AlGa5N4P2 (space group Cm, no. 8) (-2% biaxial strain parallel to (001)) was studied in MACE-MPA-0 (machine-learned potential), where its volume equals 13.9 Å³/atom. Within rVV10, InGaSSe (space group P-6m2) is found to have a formation energy of -0.56 eV/atom. Within PET-OMat-S (machine-learned potential), CaNaAsO4 (space group Pnma, no. 62) (+1.5% biaxial strain parallel to (001)) (remark: without LO-TO splitting) is found to have a highest zone-center phonon frequency of 833 cm-1. NbZr3C4 (space group R-3m, no. 166) (-1% biaxial strain parallel to (0001)) was studied in DFT (r2SCAN), where its strain normal to the (0001) plane equals 0.557 %. Within DFT (r2SCAN), TaIrCo2 (space group P4/mmm) (+3.38% shear strain between [110] and [001]) is found to have a calculated band gap of 0.00 eV. hexagonal BiNa3 (space group P6_3/mmc, no. 194) was studied in SevenNet-0 (machine-learned potential), where its volume equals 31.9 Å³/atom. Within DFT-PBE, Li2TaNbO6 (space group R3) (remark: doubtful: it includes the strain energy of another functional's geometry) is found to have a formation energy of -2.63 eV/atom. Within SevenNet-l3i5 (machine-learned potential), α-Hg (space group R-3m, no. 166) is found to have a volume of 32.1 Å³/atom. When Hg (R-3m) is measured, the volume is 23.35 Å³/atom (diffraction).